Tl3Mg2F7 in I4/mmm; r²SCAN; net magnetization 0.00 Bohr magnetons per atom
La3Pt8Ga3 in Pnnm; r2SCAN+rVV10; enthalpy of formation -1.01 eV/atom
BaIrZn3 in I4mm; r²SCAN; ρ_calc 8.01 g/cm3; decomposition energy (negative if stable) 187 meV atom⁻¹; cohesion energy 2.93 eV/atom; electronic density of states at the Fermi level N(E_F) 0.48 per eV per atom
ScCuIn2(001) slab in I4/mmm; the study of adsorption in BEEF-vdW (on RPBE's structures); Bayesian error estimate σ for the adsorption energy of hydrogen (BEEF-vdW) 0.07 eV; Bayesian error estimate σ for the adsorption energy of sulfur (BEEF-vdW) 0.19 eV; BEEF-vdW ensemble standard deviation of E_ads(H) − E_ads(S) 0.17 eV
Ta2N in P-31m, dilute Ti solute; r²SCAN; heat of solution of titanium on the tantalum sublattice -1.29 eV; ΔH_sol(Ti on Ta site) at saturation -0.08 eV; misfit volume of substitutional titanium on the tantalum sublattice -1.7 Å³
1T-ZrS2 in P-3m1; r2SCAN+D4; elongation of the Wulff shape 1; particle flatness (Wulff model) 5.74; Wulff area fraction of the main facet family 72 %; mean specific surface energy of the Wulff polyhedron 0.27 J/m^2; formation energy ΔE_f for a 5 nm crystallite -1.725 eV/atom; sphericity (Wulff construction) 0.59
fergusonite LuTaO4 in C2/c; r²SCAN; bulk modulus 174 GPa
La6IrO12 in R-3; a search for hops corrected in HSE06 (with a learned potential, which alone relaxed some or all structures); HSE06-calculated migration energy E_m of Cu_i along the easiest route 1.542 eV
Sc3Hf4N8 in C2/m; r²SCAN; surface formation energy of the most favourable termination of the easiest face at the N-rich extreme 1.20 J/m^2; work function of the most stable termination of the lowest-energy surface in the N-rich limit 2.88 eV
FeIn31Sn16Se16 in P2; r2SCAN+rVV10; maximum atomic magnetic moment μ_max 3.01 μB; spontaneous magnetization 0.02 T
In4BiTe2(211) slab in I4_1/amd; r2SCAN+rVV10; surface formation energy 0.36 J/m^2
Ga7Sn8MoF40 in P-1; r²SCAN (remark: the magnetic order is undecided); net magnetization 0.05 Bohr magnetons per atom
stannite Cu2ZnSiTe4 in I-42m; HSEsol; enthalpy of formation -0.29 eV/atom
Bi4O7 in P-1; HSE06; theoretical direct band gap 2.54 eV; theoretical SOC-corrected band gap 2.34 eV; ρ_calc 9.12 g/cm3; decomposition energy (negative if stable) 4 meV atom⁻¹; vs experimental value: band gap 1.89 eV (optical gap quoted from earlier work)
chalcopyrite LiGaSe2; r2SCAN+rVV10; ρ_calc 4.24 g/cm3; decomposition energy (negative if stable) -75 meV atom⁻¹; cohesion energy 3.56 eV/atom; vs experimental value: LiGaSe2 (Pna21): density 4.24 g/cm³ (single crystal, calculated from X-ray cell)
L12 UIr3; r²SCAN; lowest energy change on exchanging the positions of two dissimilar atoms 4.61 eV
klockmannite CuSe in P6_3/mmc; r²SCAN; mean atomic volume 19.9 Å^3/atom; vs experimental value: volume 19.31 Å³/atom (diffraction)
PbCN2 in Pnma; r2SCAN+rVV10; shear modulus G 15 GPa; Young's modulus 40 GPa
Mg2Fe2Ti2VO4(PO4)5 in P1; r2SCAN+U; net magnetization 0.00 Bohr magnetons per atom
BaHf(BO3)2 in R-3c; HSE06; theoretical direct band gap 6.59 eV; theoretical SOC-corrected band gap 6.59 eV
IrNb9Se20 in P-1; r2SCAN+rVV10; interlayer sliding barrier 2.79 meV/Å^2; interlayer slip barrier (harder-to-shear interface if there are two) 2.79 meV/Å^2
Hf3Nb3Sn2(10-11) slab in R32; RPBE; ΔE_O (RPBE) -2.842 eV
Ti3PdO in Cmcm; r²SCAN; bulk modulus 179 GPa
Sc4TiN4 in I4/m, (001) surface; r²SCAN; surface formation energy 1.37 J/m^2